Formula; Space group; Case; Method; Remark; Static dielectric constant κ; experiment
zinc blende boron nitride; -; [001] axis strained uniaxially by +1%; r2SCAN; -; 7.0; unstrained BN (F-43m): static permittivity 7.1 (300 K, infrared reflectivity)
ordered ZnSn0.5Ge0.5N2; I-4, No. 82; -; r2SCAN; doubtful; 11.3; -
Mg3Hf2TiIr3Ga3; Imm2, No. 44; +3.6% biaxial strain parallel to (001); PBEsol; doubtful; 38.6; -
KYO2; P63/mmc, No. 194; -; PBEsol; -; 13.9; -
Li2CdSiSe2STe; Cm; +0.8% biaxial strain in the (001) plane; PBEsol; -; 9.2; -
Li2SiS3; Cmc21, No. 36; -; r2SCAN; -; 6.7; -
YWN3; R3c, No. 161; -; PBEsol; -; 74.7; -
CaLa2ZrO6; R3, No. 146; -; r2SCAN; -; 21.0; -
Lu2In2GaN5; R-3m, No. 166; -; PBEsol; doubtful; 43.7; -
ordered MgS0.25Se0.25Te0.5; Amm2, No. 38; -; PBEsol; -; 7.7; -
BaScLiSSe2; Cmcm, No. 63; -; r2SCAN; -; 17.0; -
Li2HgSiSe4; I-4, No. 82; -; PBEsol; -; 11.0; -